First-principles data

formula & symmetry & case & method & remark & result & experimental value \\
\hline
VPtTe₄ & P2/m & P = 2 GPa & rev-vdW-DF2 & - & density of states within about 0.2 eV of the Fermi level 0.574 states/eV per atom; spin polarisation near the Fermi level 43.94 %; largest spin moment on one atom 1.519 μB & - \\
face-centered cubic Ru & - & - & r2SCAN meta-GGA & - & bulk modulus 332 GPa & Ru (P63/mmc): bulk modulus = 316 GPa \\
Ru2P & Fm-3m & - & optB86b-vdW & - & density of states within about 0.2 eV of the Fermi level 1.259 states/eV per atom; mean Fermi velocity 4.886 10⁵ m/s & - \\
Li₂SbNbO₆ & R-3 & +2% [11-20] uniaxial strain & PET-OMat-S (machine-learned potential) & - & volume 11.0 Å³ per atom & - \\
FeNi2ZnAl2 & Pm & - & PET-OMat-S (machine-learned potential) & - & shear modulus (Hill average) 66.12 GPa; Young's modulus (Hill average) 173.7 GPa & - \\
CdZnS₂ & P3m1 & - & PW91 & - & hole mass (harmonic mean over directions) 0.404 m_e & - \\
LuYFe₄ & F-43m & - & GGA-PBEsol & - & density 9.170 g/cm³; mean distance to the nearest neighbour 2.639 Å; lattice constant a 7.067 Å; mean distance from the Y site to its 16 nearest neighbours 2.963 Å & - \\
ZrSn₂PtSe₈ & - & two-dimensional structure, +0.75% in-plane biaxial strain & GGA-PBEsol & - & ionization potential 5.78 eV & - \\
wurtzite LiCl & - & -0.8% [0001] uniaxial strain & GGA-PBE & - & volume 20.8 Å³ per atom & unstrained LiCl (Fm-3m): volume = 17.00 Å³/atom (diffraction) \\
WMo₅N₆ & C2/m & - & GGA-PBE & - & volume 10.1 Å³ per atom & - \\
SnTi₃O₈ & P3m1 & - & GGA-PBE & - & formation energy -2.60 eV per atom & - \\
CdHgZn₃Se₅ & Imm2 & - & r2SCAN meta-GGA & doubtful: it includes the strain energy of another functional's geometry & formation energy -0.69 eV per atom & - \\
SrCu2As2 & P-3m1 & - & GGA-PBEsol & - & volume 20.1 Å³ per atom & - \\
cubic SnTiO3 & Pm-3m & - & MACE-MPA-0 (machine-learned potential) & - & shear modulus (Hill average) 78.67 GPa; Young's modulus (Hill average) 206.9 GPa; elastic constant C11 298.8 GPa; elastic constant C12 130.3 GPa; elastic constant C44 75.16 GPa; Poisson's ratio (Hill average) 0.315 & - \\
CdZn₃Te₄ & P3m1 & - & PBE0 & - & calculated smallest direct gap 2.341 eV & - \\
Ba₃Pb₃Ta₄S₁₆ & C2/m & - & PET-OMat-S (machine-learned potential) & without LO-TO splitting & highest zone-center phonon frequency 457 cm⁻¹ & - \\
CdSiSe2 & P-6m2 & -3% uniaxial strain along [0001] & rev-vdW-DF2 & - & volume 26.1 Å³ per atom & - \\
ZrTiSe₄ & P4/nbm & - & MACE-MPA-0+D3(BJ) (machine-learned potential) & - & volume 22.2 Å³ per atom & ZrTiSe4 (P2/m): volume = 23.13 Å³/atom (diffraction) \\
CuGaBr4 & C2/m & -0.5% uniaxial strain along [010] & PBE+D3(BJ) & - & lattice constant b 3.734 Å; lattice constant c 6.485 Å; density 5.086 g/cm³; mean distance to the nearest neighbour 2.562 Å; shortest distance from Cu to its first shell of neighbours 2.638 Å; longest distance from Cu to its first shell of neighbours 2.641 Å & - \\
In3BSb4 & Pm & - & PET-OMat-S (machine-learned potential) & - & lowest optical phonon at the zone centre (negative if imaginary) 23.73 cm⁻¹ & - \\
TiPt₇Si₈ & Pm & - & MACE-MPA-0 (machine-learned potential) & - & volume 15.2 Å³ per atom & - \\
Na₂PdC₂ & P-3m1 & - & GGA-PBEsol & - & bulk modulus 49 GPa & - \\
Co₃Pd & Imm2 & in the ferromagnetic phase & r2SCAN meta-GGA & - & net magnetic moment 1.50 μB per atom & - \\
OI-HfO₂ & - & +1.6% (001) biaxial strain, out-of-plane dimension fixed & GGA-PBEsol & - & energy relative to the unstrained cell 9.276 meV/atom; mean in-plane stress, positive in tension 8.381 GPa & - \\